Computed values

GGA-PBE run on Sn3Ge2Si [P3m1], Sb substituting for Si, 1 in 4 finished: DOS within ~0.4 eV of EF = 0.193 states/eV per atom
GGA-PBE run on δ-TiH2 finished: V/N = 7 Å^3/atom; vs expt.: volume = 7.25 Å³/atom (diffraction)
GGA-PBEsol run on Mg2CdZn3O6 [P3m1], Ag substituting for Zn (site 1 of 3), 1 in 9 finished: lattice parameter a = 3.311 Å, c = 16.04 Å, average bond length at the dopant site (4 nearest neighbors) = 2.237 Å, relative change in mean atomic volume = 1.286 %
GGA-PBE run on AgAlS2 [P3m1, #156], (11-20)-oriented surface, film thickness 12.2 Å finished: theoretical lowest direct bandgap = 1.529 eV; vs expt.: bulk AgAlS2 (I-42d): band gap = 3.13 eV (single crystal, room-temperature gap)
MACE-MPA-0 (machine-learned potential) run on Sr2CuO4 [I4/mmm, #139], (001)-oriented surface, film thickness 12.1 Å finished: surface formation energy = 0.5 J/m2
GGA-PBEsol run on Ge2BiSbTe5 [Cm, #8], (010)-oriented surface, film thickness 9.1 Å finished: vacuum work function = 4.6 eV
GGA-PBE run on Sr2AgAuP2 [P-6m2, #187], neutral P antisite on the Au site, 24-atom host supercell finished: average outward displacement of the defect's nearest neighbors = 0.121 Å, maximum displacement of a host atom from its unrelaxed position = 0.156 Å
PBE+D3(BJ) run on NbW3S7Se [P3m1, #156], neutral vacant S site (site 4 of 7), 36-atom host supercell, chemical potentials taken from the elemental phases finished: formation energy E_f = 2.9 eV
GGA-PBEsol run on NiAl3 [R-3m, #166], (11-20)-oriented surface, film thickness 8.6 Å finished: DOS within ~0.2 eV of EF = 0.442 states/eV per atom
PW91 run on ordered Hf0.5Zr0.5Zn [P4mm, #99] finished: DOS within ~0.2 eV of EF = 0.678 states/eV per atom
rev-vdW-DF2 run on W4SeTe7 [Pm], Fe substituting for W (site 1 of 4), 1 in 8 finished: net μ_spin per cell = 2.001 Bohr magnetons, largest on-site spin moment = 1.921 Bohr magnetons
LAK run on wurtzite GaSb [P63mc], (10-10) surface, 3.7 Å film finished: theoretical Eg = 1.5 eV; vs expt.: GaSb (P63mc): band gap = 0.84 eV (nanostructure, monochromated valence EELS onset)
r²SCAN run on ScCd3 [P6_3/mmc, #194], (0001)-oriented surface, film thickness 7.2 Å (remark: doubtful) finished: DOS within ~0.2 eV of EF = 0.406 states/eV per atom
PET-OMat-S+D3(BJ) (machine-learned potential) run on ordered Sn0.75Ge0.25SSe [P3m1, #156] (remark: without LO-TO splitting) finished: highest Γ-point phonon frequency = 316 cm-1
r²SCAN run on B2 CoFe, (110)-oriented surface, film thickness 6.0 Å finished: surface formation energy = 2.7 J/m2
AM05 run on BaSnP2O8 [C2/m, #12], Si at the P position, doped with 12.5% silicon finished: net μ_spin per cell = 0.991 Bohr magnetons, largest on-site spin moment = 0.436 Bohr magnetons
PET-MAD-S 1.6 (machine-learned potential) run on Ga3AlAsSb3 [R3m], neutral Sb vacancy (site 3 of 3), under -1.5% of biaxial strain in the (0001) plane (on the ordered crystal's own axes), 32-atom cell, from the pure elements finished: formation energy E_f = 3.3 eV
rigid-ion Morse (force field) run on Mg2TiGeO6 [R3, #146] finished: bulk modulus B0 = 175 GPa
PET-OMAD-S (machine-learned potential) run on In4P3N [P-43m] finished: GH = 35.75 GPa, Hill-averaged Young's modulus = 92.81 GPa, mixing energy relative to InP and InN in the F-43m structure = 84.55 meV/atom, Poisson's ratio (Voigt–Reuss–Hill average) = 0.298, Vickers hardness predicted by an empirical model = 5.399 GPa, vL (polycrystal) = 4.888 km s⁻¹
LDA run on FePtNi2 [Pmmm, #47], (110)-oriented surface, film thickness 4.2 Å (remark: doubtful: it includes the strain energy of another functional's geometry) finished: surface formation energy = 2.3 J/m2
GGA-PBEsol run on β-AgLi [Pm-3m, #221] finished: V/N = 15 Å^3/atom; vs expt.: volume = 15.90 Å³/atom (diffraction)
GGA-PBE run on PdZnAl4 [I422], (100) surface, 6.2 Å film finished: mean nearest-neighbor separation = 2.554 Å, separation of the film's two opposite outermost atomic planes = 4.781 Å, minimum distance between any two atoms = 2.546 Å
optB88-vdW run on ScSbSeTe2, neutral vacant Te site (next to 3 Sc) in a sheet, 35-atom host supercell (remark: doubtful) finished: vacuum work function = 4.8 eV
r²SCAN+rVV10 run on PtSSe [P-3m1, #164], Bi at the Pt position, sublattice concentration 1/8 finished: DOS within ~0.4 eV of EF = 0.228 states/eV per atom